Computed values

formula	symmetry	system	experiment	functional	remark	result
KNaNbOF5	Pna21	-	KNaNbOF5 (P4/nmm): highest zone-centre phonon 975 cm⁻¹ (ATR infrared spectroscopy)	DFT (r2SCAN)	without LO-TO splitting	top zone-centre optical mode 955 cm^-1
HfZr2Ta2O11	Pnna	-	-	DFT (r2SCAN)	-	shear modulus of elasticity 69 GPa; elastic modulus 180 GPa
Hf2BiLaO7	Cc, No. 9	temperature: 300	-	Boltzmann equation in r²SCAN	-	mean relative phonon linewidth at 300 K (r2SCAN) 5.1 %; relative coherence contribution to the lattice thermal conductivity at 300 K (r2SCAN) 56 %
IrSn6CoF6	R-3, No. 148	-	-	r²SCAN+rVV10	-	net magnetization 0.00 μ_B/atom
Cs6Al4O10(501)	Imm2, No. 44	-	-	DFT (r2SCAN)	-	γ_surf 0.37 J/m2
GaInNa2Ge4	Cc, No. 9	temperature: 600, bands: hse06, carriers: holes, doping: 19	-	perturbation theory (r²SCAN)	-	electronic contribution to the dielectric constant as entered in AMSET 19.8
Bi2Mg2Li5Sb	R3m, No. 160	-	-	HSE06+D3	-	E_f -0.60 eV atom⁻¹
CaSrF	P4/nmm, No. 129	-	-	DFT (r2SCAN)	-	volumetric mass density 2.44 g/cc; formation energy ΔE_cp relative to the most competing phases 64 meV atom⁻¹; cohesive energy (E_coh) 3.64 eV atom⁻¹; total DOS at the Fermi energy 0.61 per eV per atom
X2-scandium oxyorthosilicate	-	-	thermal conductivity 7.5 W/(m K) (monoclinic C2/c, single crystal, 303 K, undoped)	hybrid DFT (HSE06)	-	aa component of the lattice thermal conductivity tensor at 300 K (phonon Boltzmann equation, DFT-HSE06) 3.49 W/m-K; κ_ph,b (300 K, HSE06 BTE) 2.85 W/m-K; c-axis κ_l at T = 300 K obtained by solving the BTE at the HSE06 level 3.08 W/m-K; mean free path above which phonons carry half of the heat at 300 K (Boltzmann transport, HSE06) 17.0 nm; average isotopically pure lattice thermal conductivity at 300 K (BTE, HSE06) 3.09 W/m-K; four-phonon scattering fraction for heat-carrying phonons at 300 K (BTE, HSE06) 12.8 %
HgAsP	I212121	(011) surface	-	DFT (r2SCAN)	-	γ_surf 0.55 J/m2
TaFeCo4	P4/mmm	-	-	DFT (r2SCAN)	the magnetic order is undecided	maximum local magnetic moment 3.03 Bohr magnetons; μ_0M 1.57 T; absolute value of the spin polarization at E_F 30 %; energy of the lowest non-ferromagnetic order relative to the ferromagnetic state 1.7 meV per magnetic atom
HfI	P4/nmm, No. 129	-	-	r²SCAN+D4	-	E_f -0.28 eV atom⁻¹
BeMgSi2N4	Pmn21, No. 31	-	-	DFT (r2SCAN)	-	atomic volume 9.4 Å³ per atom
cubic double perovskite strontium aluminum niobate	-	temperature: 300	-	Boltzmann equation in r²SCAN	-	lattice thermal conductivity (κ_xx + κ_yy + κ_zz)/3 at 300 K (r2SCAN, BTE) 9.06 W/m-K; smallest principal value of the lattice thermal conductivity tensor at 300 K calculated with the r²SCAN functional 9.10 W/m-K; κ_ph anisotropy ratio (max/min, 300 K, r2SCAN-BTE) 1.00; mean relative phonon linewidth at 300 K (BTE, r2SCAN) 2.03 %; wave-like tunneling fraction of the lattice thermal conductivity at 300 K from the Boltzmann transport equation with r2SCAN 8.03 %
Ga10Fe5Ge	P2/m, No. 10	-	-	DFT (r2SCAN)	-	atomic volume 15.5 Å³ per atom
Al9O14NF2	P1, No. 1	-	-	the Bethe-Salpeter equation for an X-ray absorption spectrum (on r²SCAN's bands)	at one of N's 2 sites	N K-edge XANES first-peak cross section (BSE) 7.62 Mb
HfBa2RbO4F	I4/mcm, No. 140	-	-	DFT (r2SCAN)	-	E_f -3.18 eV atom⁻¹
CoCrB2O6(2-1-16)	R-3, No. 148	-	-	r²SCAN+U	-	γ_surf 1.38 J/m2
TlBaO3	Imma	-	-	DFT (r2SCAN)	-	volumetric mass density 8.20 g/cc; formation energy ΔE_cp relative to the most competing phases 149 meV atom⁻¹; cohesive energy (E_coh) 4.02 eV atom⁻¹; total DOS at the Fermi energy 0.28 per eV per atom
AlGaZn4	P-6m2, No. 187	-	-	DFT (r2SCAN)	-	net magnetization 0.00 μ_B/atom
BiTa3S6	P63/mcm	temperature: 300	-	Boltzmann equation in r²SCAN	-	lattice thermal conductivity (κ_xx + κ_yy + κ_zz)/3 at 300 K (r2SCAN, BTE) 9.04 W/m-K; smallest eigenvalue of the κ_L tensor at 300 K (r2SCAN-BTE) 2.99 W/m-K; κ_ph anisotropy ratio (max/min, 300 K, r2SCAN-BTE) 4.04; mean relative phonon linewidth at 300 K (BTE, r2SCAN) 0.58 %; wave-like tunneling fraction of the lattice thermal conductivity at 300 K from the Boltzmann transport equation with r2SCAN 1.48 %
Re2VTa	Fm-3m, No. 225	-	-	r²SCAN, from the optical spectrum	-	Drude plasma energy ħω_p 3.79 eV
WAs2Te2	P3m1, No. 156	-	-	hybrid DFT (HSE06)	-	computed minimum direct band gap 1.37 eV
LaSr2N2	R-3m, No. 166	-	-	vdW-DF-cx	-	E_f -0.98 eV atom⁻¹